{"formula": "hafnium oxide (HfO2)", "case": "(001) slab, about 10 Å thick", "xc": "GGA-PBEsol", "electron affinity [eV]": 3.64}
{"formula": "GeSi3C3Sn", "sg": "No. 156", "case": "(11-20) face, 8.4 Å film", "xc": "GGA-PBEsol", "density of states within about 0.2 eV of the Fermi level [states/eV per atom]": 0.271}
{"formula": "Na6I5Cl", "sg": "No. 12", "xc": "SevenNet-0 (machine-learned potential)", "volume [Å³ per atom]": 32.5}
{"formula": "B11 ZrAg", "sg": "P4/nmm", "case": "(001) surface, 6.5 Å film", "xc": "r2SCAN+rVV10", "work function [eV]": 4.04}
{"formula": "rock-salt indium nitride", "experimental value": "bulk modulus = 163 GPa (rock-salt, high-pressure phase, zero-pressure value, energy-dispersive XRD)", "xc": "GGA-PBE", "bulk modulus [GPa]": 159}
{"formula": "CsCl-type HfRu", "experimental value": "volume = 16.77 Å³/atom (diffraction)", "xc": "PET-OMat-S (machine-learned potential)", "volume [Å³ per atom]": 17.0}
{"formula": "ordered Co2Hf0.5Zr0.5Si2", "sg": "No. 12", "case": "(010) face, 7.4 Å film", "xc": "r²SCAN", "calculated band gap [eV]": 0.00}
{"formula": "BaBiO2Cl", "sg": "No. 63", "case": "(100) face, 5.8 Å film", "xc": "r²SCAN", "surface energy [J/m²]": 0.75}
{"formula": "CsRbZrCl6", "sg": "No. 216", "xc": "HSE", "calculated widest gap near the Fermi level [eV]": 5.036, "calculated gap between filled and empty levels [eV]": 5.036}
{"formula": "bcc Fe", "sg": "Im-3m", "case": "(110) surface, 5.9 Å film", "experimental value": "work function = 5.12 eV ((110) face)", "xc": "GGA-PBE", "work function [eV]": 4.64}
{"formula": "ordered CuIn0.5Al0.5O2", "sg": "No. 164", "case": "(10-10) face, 5.4 Å film", "xc": "GGA-PBE", "electron affinity [eV]": 4.41}
{"formula": "wurtzite-kesterite Ag2ZnSiS4", "experimental value": "density = 4.366 g/cm³ (monoclinic, calculated from X-ray cell)", "xc": "r²SCAN", "density [g/cm³]": 4.364, "mean distance to the nearest neighbour [Å]": 2.255, "lattice constant a [Å]": 6.426, "lattice constant b [Å]": 6.549, "lattice constant c [Å]": 10.15, "β of the conventional cell [°]": 128.8}